Calculated properties

| Compound | Symmetry | Case | Theory | Remark | Result | experimental value |
|---|---|---|---|---|---|---|
| TbCo4Ga | Cmmm | - | DFT (r2SCAN) | 4f moments left out | net magnetic moment 0.00 μB/atom | TbCo4Ga (alloy, P6/mmm): saturation moment per atom 0.6667 μB (4 K, magnetisation to 9 T) |
| thortveitite (Sc2Si2O7) | C2/m | - | DFT (r2SCAN) | - | lattice thermal conductivity in its best direction at 300 K by the Boltzmann equation in r2SCAN 10.33 W/(m K) | - |
| AlN | Fm-3m | - | Boltzmann equation in r²SCAN | - | share of the lattice thermal conductivity that is tunnelling between modes at 300 K by the Boltzmann equation in r2SCAN 0.81 %; ratio of the best direction's lattice thermal conductivity to the worst's at 300 K by the Boltzmann equation in r2SCAN 1.00; lattice thermal conductivity in its worst direction at 300 K by the Boltzmann equation in r2SCAN 75.34 W/(m K); mean width of the phonons, as a share of their frequency, at 300 K by the Boltzmann equation in r2SCAN 0.81 %; mean lattice thermal conductivity at 300 K by the Boltzmann equation in r2SCAN 75.34 W/(m K); mean lattice thermal conductivity in r2SCAN at 300 K in grains of 20 nm 22.6 W/(m K) | AlN (P63mc): thermal conductivity 180 W/(m K) (ceramic, sintered) |
| K2AuP | Cmcm | - | hybrid DFT (HSE06) | - | calculated least direct gap 1.49 eV | - |
| Ta4CN3 | Pm-3m | - | DFT (r2SCAN) | - | mean ε2 of the transitions between bands from 800 to 2500 nm 35.9; mean absorption of a small sphere in water from 700 to 1350 nm 0.8 μm² per μm³; mean absorption of a small sphere in water from 400 to 700 nm 15.8 μm² per μm³ | - |
| Sc₃Pd₄ | R3̄, No. 148 | - | DFT (r2SCAN) | - | net magnetic moment 0.00 μB/atom | - |
| LiNbO3-type PbNiO₃ | - | double counting: following, bands: r2scan, kelvin: 600, wavelength: 5000 | r²SCAN+DMFT at 600 K with a U on the anions | - | paramagnet's gap in DMFT's optics 0.0 eV; reflectance at 5000 nm by DMFT 37 %; absorption coefficient at 5000 nm by DMFT 4.4 per μm; weight of the conductivity under 0.5 eV by DMFT, as a share of the bands' 5 %; solar absorptance of a metal's flat surface by DMFT 82 %; daylight transmittance of a metal's 10 nm film by DMFT 74 % | - |
| NiGaSn | F4̄3m, No. 216 | (110) surface plane, spin-paired calculation | DFT (r2SCAN) | - | surface energy 1.05 J/m2 | - |
| RuSn | P2₁3, No. 198 | - | DFT (r2SCAN) | - | bulk modulus 169 GPa | - |
| MnAl3 | I4/mmm | - | DFT (r2SCAN) | - | formation energy -0.22 eV/atom | MnAl3 (phase not stated): formation enthalpy -15.3 kcal/mol (298 K) |
| Nb₃GaC₂ | P6₃/mmc, No. 194 | (202̄1) surface plane | DFT (r2SCAN) | - | surface energy 2.18 J/m2 | - |
| SiO2 | P6222 | - | DFT (r2SCAN) | - | density 2.44 g/cm³; energy above competing phases 11 meV/atom; cohesive energy 6.43 eV/atom | density 2.53 g/cm³ (β-quartz, high-temperature phase), cohesive energy 1859 kJ/mol (β-quartz, 873 K, enthalpy of atomisation from thermochemical data) |
| Zr4AsTe5 | C2/m | - | DFT (r2SCAN) | - | density 6.27 g/cm³; energy above competing phases 60 meV/atom; cohesive energy 4.77 eV/atom; states at Fermi level 0.38 per eV per atom | - |
| Cs₂BiHgI₆ | P2₁/c, No. 14 | - | r²SCAN+rVV10 | - | plasma frequency along a 2.38 eV; plasma frequency along b 2.41 eV; plasma frequency along c 1.99 eV; highest plasma frequency of any direction 2.41 eV | - |
| ordered NiGe₀.₇₅Si₀.₂₅ | P2₁/m, No. 11 | - | DFT (r2SCAN) | - | ratio of the second-greatest to the greatest of the three principal plasma energies 0.99; share of sunlight that a flat surface absorbs 44 %; transmittance of daylight through a film 10 nm thick 21 %; plasmonic quality −ε1/ε2 at 800 nm 0.00; reflectance at 800 nm 51 %; contrast of the reflectance between polarisations at 800 nm 11 points | - |
| NbSiSb | P4/nmm, No. 129 | - | Ziman's formula (on r²SCAN's electron-phonon coupling, with PBEsol's spin-orbit correction) | - | rise of the phonon-limited resistivity with temperature at 300 K in r2SCAN, with any correction for spin-orbit coupling 0.391 % per K | - |
| NiRhTeO₆ | P4₂nm, No. 102 | - | r²SCAN+U | - | bulk modulus 213 GPa | - |
| In₂SnS | I4̄2d, No. 122 | - | DFT (r2SCAN) | - | formation energy -0.31 eV/atom | - |
| Cr6O11 | P-1 | - | Boltzmann equation in r²SCAN+U | - | share of the lattice thermal conductivity that is tunnelling between modes at 300 K by the Boltzmann equation in r2SCAN+U 3.15 %; mean width of the phonons, as a share of their frequency, in r2SCAN+U at 300 K 0.7 % | - |
| PbCuAsO4 | P-1 | - | r²SCAN+U | - | net magnetic moment 0.00 μB/atom | - |
| Nb₂AsS₁₀ | P2₁2₁2, No. 18 | - | DD-r²SCANH with spin-orbit coupling | - | calculated band gap 2.29 eV | - |
| BaYCuS₃ | Cmcm, No. 63 | - | r²SCANh | - | calculated least direct gap 2.27 eV; calculated band gap with spin-orbit coupling 2.05 eV; density 4.62 g/cm³; energy above competing phases -58 meV/atom | - |
| zircon-type GdVO₄ | - | temperature: 300, grain: 20 | hybrid DFT (HSE06) | without scattering by spins | lattice thermal conductivity in its best direction at 300 K by the Boltzmann equation in HSE06 8.89 W/(m K); mean lattice thermal conductivity with one isotope of each element at 300 K by the Boltzmann equation in HSE06 7.73 W/(m K); lattice thermal conductivity along a at 300 K by the Boltzmann equation in HSE06 7.10 W/(m K); lattice thermal conductivity along b at 300 K by the Boltzmann equation in HSE06 7.10 W/(m K); lattice thermal conductivity along c at 300 K by the Boltzmann equation in HSE06 8.89 W/(m K) | thermal conductivity 8.5 W/(m K) (in the basal plane, 295 K, quasi-one-dimensional flash method), thermal conductivity 12.3 W/(m K) (along c, 300 K, steady-state longitudinal heat flow) |
| Cu₂ZnSiTe₄ | I4̄2m, No. 121 | - | HSE06+D3 | - | volume 25.5 Å³/atom | - |
| 2H-InAs | - | - | r²SCAN+rVV10 | - | shear modulus 28 GPa; Young's modulus 72 GPa | InAs (F-43m): shear modulus 30.5 GPa (isotropic average), Young's modulus 76 GPa (polycrystal) |
| Ba2ZnTeO6 | Fm-3m | - | r²SCANh | - | static dielectric constant 17.6 | - |
| PdS₂Cl₆ | P1̄, No. 2 | (101) surface plane | r²SCAN+rVV10 | - | surface energy 0.18 J/m2 | - |
| Cs₂RbErO₃ | C2/m, No. 12 | - | a model fitted to full electron-phonon transport (PBEsol, on bands fitted to HSE06's) | - | best power factor with electrons, as a mean over directions, by a model fitted to full matrix elements 1.3 μW/(cm K²) | - |
| Th₃Ni₃Sn₄ | I4̄3d, No. 220 | - | DFT (r2SCAN) | - | bulk modulus 101 GPa | - |
| Cu₂ZnSiS₄ | Pmn2₁, No. 31 | - | strained cells' levels (r²SCAN, without spin-orbit coupling) | - | holes' deformation potential 1.4 eV | - |
| YBe₂B₄O₈(BO₃) | Pna2₁, No. 33 | - | DFT (r2SCAN) | - | calculated band gap 6.00 eV | - |
| AlRhO₃ | P6₃/mmc, No. 194 | - | Boltzmann equation in the hybrid HSE06 | - | share of the lattice thermal conductivity that is tunnelling between modes at 300 K by the Boltzmann equation in HSE06 0.28 %; ratio of the best direction's lattice thermal conductivity to the worst's at 300 K by the Boltzmann equation in HSE06 2.19; lattice thermal conductivity in its worst direction at 300 K by the Boltzmann equation in HSE06 50.88 W/(m K); mean width of the phonons, as a share of their frequency, in HSE06 at 300 K 0.5 %; mean lattice thermal conductivity at 300 K by the Boltzmann equation in HSE06 91.37 W/(m K) | - |